Formula  Space group  measured  Theory  Remark  Atomic volume [Å^3/atom]
InAlPAs  Pmm2, #25  -  PET-OMat-S (machine-learned potential)  -  25
β-silicon carbide  -  volume 10.35 Å³/atom (diffraction)  MACE-MPA-0+D3(BJ) (machine-learned potential)  -  10
Sr<sub>2</sub>CaAsBr<sub>3</sub>  P4/mmm, #123  -  DFT (r2SCAN)  -  33
TaVW2O11  R3m  -  PBE+D3(BJ)  -  15
Fe<sub>3</sub>Pd  Cmmm, #65  Fe3Pd (Pm-3m): volume 13.91 Å³/atom (diffraction)  PET-OMat-S (machine-learned potential)  -  13
Ni  Im-3m  Ni (Fm-3m): volume 10.94 Å³/atom (293 K, diffraction)  EAM (force field)  -  11
AuInTe<sub>2</sub>  P3m1, #156  -  PET-MAD-S 1.6 (machine-learned potential)  -  34
vacancy-ordered double perovskite Rb<sub>2</sub>WCl<sub>6</sub>  -  volume 27.42 Å³/atom (293 K, diffraction)  DFT (r2SCAN)  -  27
In<sub>2</sub>NP  P3m1, #156  -  PET-OMAD-S (machine-learned potential)  -  20
WTaC<sub>2</sub>  P-6, #174  -  PET-OMAD-S (machine-learned potential)  -  11
rhombohedral lanthanum gallate  R-3c, #167  volume 11.91 Å³/atom (diffraction)  DFT (PBEsol)  -  12
GST124  C2/m, #12  -  PET-OMat-S (machine-learned potential)  doubtful  30
chalcopyrite-type ZGP  -  volume 20.05 Å³/atom (diffraction)  PET-OMat-S+D3(BJ) (machine-learned potential)  -  20
CsRb<sub>3</sub>Cl<sub>4</sub>  Pm-3m, #221  -  CHGNet 0.3.0 (machine-learned potential)  -  39
lithium tetrachlorogallate  C2/m, #12  -  PBE+D3(BJ)  -  21
In2GaAl3N6  P31m  -  PET-OMAD-S (machine-learned potential)  -  12
Cd<sub>2</sub>As<sub>3</sub>P  C2, #5  -  DFT (PBEsol)  -  24
CsCl-type YZn  -  volume 22.90 Å³/atom (diffraction)  MACE-MPA-0 (machine-learned potential)  -  23
AgCuAl  I4mm, #107  -  DFT (r2SCAN)  -  14
SiO2  Cc  volume 14.74 Å³/atom (diffraction)  PET-MAD-S 1.6 (machine-learned potential)  -  15
Ge2Sn5Si  R3m  -  PET-OMAD-S (machine-learned potential)  -  30
Cs2CdS2O6  R-3m  -  DFT (PBEsol)  -  17
GeO2  P1  GeO2 (P42/mnm): volume 9.21 Å³/atom (diffraction)  DFT (PBEsol)  -  20
LaAuSb2  P4/nmm  volume 25.66 Å³/atom (diffraction)  DFT (LDA)  -  25